At the DFT (PBEsol) level, Hf2SiC3 (space group #8) (constrained to the Ge2SiC3 lattice) shows a mean nearest-neighbour (NN) spacing of 1.872 Å and an average distance from the Hf site to the atoms in its nearest-neighbour shell of 2.333 Å.
At the DFT (PBE) level, Li2GeO3 (space group #36) shows a formation energy per atom of -1.9 eV per atom.
According to PET-OMat-S (machine-learned potential), BaCr2SnO6 (space group P4/mmm) (remark: without LO-TO splitting) has a maximum zone-center phonon frequency (no LO-TO splitting) of 587 cm⁻¹.
In experiments on TlCl (phase not stated), the static permittivity is 31.9 (298 K, static field). At the DFT (PBE) level, TlCl (space group #216) shows a static dielectric constant κ of 7.
According to HSE06@PBE, a sheet of GeAsSe has a computed direct band gap of 2.719 eV.
According to hybrid DFT (HSE06), ScGaO3 (space group #161) has a computed energy band gap of 5.7 eV.
According to HSE06@PBE, an ultrathin sheet of W2Se3S (ε_biax = -1% in plane) has a conduction band minimum below the vacuum level of 3.2 eV.
According to rev-vdW-DF2, SnSSe (space group #156) ((0001) plane strained biaxially by -1.2%) has an atomic volume of 24 Å³/atom.
According to rev-vdW-DF2, Pb2Si3C3Sn2 (space group R3m) has an atomic volume of 19 Å³/atom.
At the optB88-vdW level, MnCoAl2 (space group #123) ((110) plane strained biaxially by +2.4%) shows a net magnetic moment μ of 0.4 μ_B/atom.
According to DFT (PBEsol), Sc2BiRuO6 (space group #146) has a density of electronic states g(E) within roughly 0.2 eV on either side of the Fermi level of 0.471 states/eV per atom, an electron spin polarization in an energy window around EF of -96.76 % and a maximum atom-resolved spin moment of 0.755 μ_B.
In the lab, NiSi (Pnma) shows a volume of 12.09 Å³/atom (diffraction). According to DFT (PBE), NiSi (space group #216) has an atomic volume of 17 Å³/atom.
At the DFT (PBEsol) level, SiO2 (space group C2/c) (-3% uniaxial strain along [010]) shows an elastic strain energy of 2.047 meV per atom and an axial stress under uniaxial loading (tensile positive) of -0.968 GPa.
According to WC, CaMgNH (space group #119) has a computed energy band gap of 1.3 eV.
According to GW (G0W0 from PBE), HfZrO4 (space group #59) ((001) plane strained biaxially by +2%) has a computed energy band gap of 5.4 eV.
At the DFT (PBE) level, HfZrGe4Si2O16 (space group #12) ((001) plane strained biaxially by -1.5%) (remark: doubtful: it includes the strain energy of another functional's geometry) shows an elastic strain energy of 12.33 meV per atom.
When Ti2O3 (Pnma) is measured, a = 7.824, b = 2.85, c = 8.121 Å (powder, synchrotron X-ray diffraction, on the paper's own axes). When Ti2O3 (R-3c) is measured, the density is 4.574 g/cm³ (X-ray). According to DFT (PBE), Th2S3-type Ti2O3 (space group #62) has a length of lattice vector a of 7.878 Å, a length of lattice vector b of 2.852 Å, a c lattice constant of 8.195 Å, a density ρ of 5.184 g/cm³ and a mean nearest-neighbour (NN) spacing of 2.053 Å.
Experimentally, HfSiO4 (tetragonal, I41/amd) has a density of 7 g/cm³ (298 K). At the DFT (PBE) level, HfSiO4 (space group #22) shows a density ρ of 3.955 g/cm³, a mean nearest-neighbour (NN) spacing of 1.734 Å, a length of lattice vector a of 5.123 Å, a length of lattice vector b of 10.70 Å, a c lattice constant of 16.59 Å and a mean distance between the hafnium site and the 4 closest atoms of 1.944 Å.
According to DFT (r2SCAN), Y2ScInN4 (space group Cmme) has an electron effective mass of 0.33 m_e.
According to DFT (PBE), B1 HfN has a density of states at the Fermi level of 0.318 states/eV per atom and a mean Fermi velocity ⟨vF⟩ of 10.60 10⁵ m/s.
According to DFT (r2SCAN), Ti2V2GeSi (space group P4mm) has a formation energy per atom of -0.7 eV per atom.
At the DFT (PBEsol) level, double perovskite MgLa2ZrO6 (uniaxially strained by +0.75% along [100]) shows a largest Zr–ligand distance in the first coordination shell of 2.097 Å and an average lateral strain of -0.243 %.
Experiment gives Mg2Pt (I4/mcm) a formation enthalpy of -195.6 kJ/mol (powder, 298 K, solution calorimetry in tin). According to PET-OMat-S (machine-learned potential), Mg2Pt (space group #180) has a formation energy per atom of -0.7 eV per atom.
At the DFT (r2SCAN) level, MnHgO2 (space group #194) shows a maximum atom-resolved spin moment of 3.370 μ_B.